Simulation summary

* NiGeO3 (R-3): PBEsol net moment 0.40 μB/atom
* TiCo2Ge (Fm-3m), +2% biaxial strain in the (110) plane: SCAN net moment 0.50 μB/atom; vs measured: unstrained TiCo2Ge (Fm-3m): saturation moment per atom = 0.4975 μB (polycrystal, 2 K, SQUID-VSM saturation magnetization)
* karelianite (vanadium trioxide), (11-20) biaxial strain, ε = +1%: optB88-vdW net moment 0.44 μB/atom
* EuAgSeF (#129), +2% strain applied along the [110] axis: SOGGA net moment 1.74 μB/atom
* Rb2VCl3F (Immm), +1.6% uniaxial strain along [001]: mBEEF (remark: not the ground state) net moment 0.43 μB/atom
* BaMn2Bi2 (#139), under 2 GPa pressure: PBEsol net moment 0.00 μB/atom
* Hf2CrN (#71), same cell size and shape as Hf2TiN: LDA net moment 0.33 μB/atom
* ZnCrF6 (#148), -2.4% strain applied along the [0001] axis: mBJ net moment 0.25 μB/atom